Calculated properties

| crystal | symmetry | system | functional | remark | result | lab value |
|---|---|---|---|---|---|---|
| NiAgCu2 | I4/mmm, #139 | - | PW91 | doubtful | density of states N(E) averaged over approximately EF ± 0.2 eV 0.434 states/eV per atom | - |
| BeHgS2 | P-4m2, #115 | - | PET-MAD-S 1.6 (machine-learned potential) | - | frequency of the lowest Γ-point optical mode (negative values denote imaginary frequencies) 64.39 cm-1 | - |
| In2AlN3 | P3m1, #156 | - | AM05 | - | directional harmonic mean hole mass ⟨1/mh*⟩⁻¹ 0.172 m₀ | - |
| GaBAs2 | R3m | -0.75% biaxial strain in the (0001) plane | PBEsol | - | aggregate shear-wave velocity VS 3.504 km s⁻¹; Debye temperature (elastic) 442.6 K | - |
| Cr3Si-type V3Co | - | using the V3Ir cell parameters | MACE-MPA-0 (machine-learned potential) | without LO-TO splitting | ω_max(Γ) 123 cm-1 | - |
| ZrNi2Al | Fm-3m | - | PET-OMAD-S (machine-learned potential) | without LO-TO splitting | ω_max(Γ) 285 cm-1 | - |
| TiHfCAs | P3m1, #156 | - | PET-MAD-S 1.6 (machine-learned potential) | - | formation energy from the elements -0.90 eV/atom | - |
| GaAl2N3 | I4/mmm, #139 | (100) biaxial strain, ε = -2.25% | PBE | doubtful | electron effective mass 0.36 m₀ | - |
| SrMg2N2 | P-3m1 | - | r2SCAN+D4 | - | calculated E_gap 2.45 eV | - |
| ScPt2Sn | Fm-3m | - | r2SCAN | - | density of states N(E) averaged over approximately EF ± 0.2 eV 0.485 states/eV per atom; mean Fermi speed 6.968 10⁵ m/s | - |
| LaAl2As2 | P-3m1, #164 | - | PBEsol | - | average volume per atom 22.0 Å^3/atom | - |
| NiCuAl | Imm2, #44 | - | PET-OMAD-S (machine-learned potential) | - | G_Hill 55.65 GPa; Hill Young's modulus EH 148.8 GPa; νH 0.337; polycrystalline longitudinal sound velocity 5.668 km s⁻¹; aggregate shear-wave velocity VS 2.809 km s⁻¹; Debye temperature (elastic) 413.4 K | - |
| Heusler HfPd2Al | Fm-3m | - | LDA | - | average volume per atom 15.6 Å^3/atom | - |
| YAlNAs | P3m1, #156 | - | HSE06 | - | calculated Eg (direct) 3.042 eV | - |
| bcc Ta | - | (001) biaxial strain, ε = -0.5% | PBEsol | - | room-temperature resistivity 12.3 μΩ·cm | unstrained Ta (Im-3m): resistivity = 12.4 μΩ cm (bulk) |
| hexagonal ZnS | - | - | Stillinger-Weber (force field) | - | G_Hill 22.25 GPa; Hill Young's modulus EH 61.06 GPa; stiffness matrix element C11 111.1 GPa; stiffness matrix element C12 64.84 GPa; stiffness matrix element C13 63.22 GPa; stiffness matrix element C33 111.7 GPa | shear modulus = 33.3 GPa (single crystal), Young's modulus = 87.3 GPa (single crystal), C11 = 124 GPa (wurtzite (2H), single crystal, 298 K), C12 = 66.3 GPa, C13 = 50.9 GPa, C33 = 138 GPa (single crystal, ultrasonic) |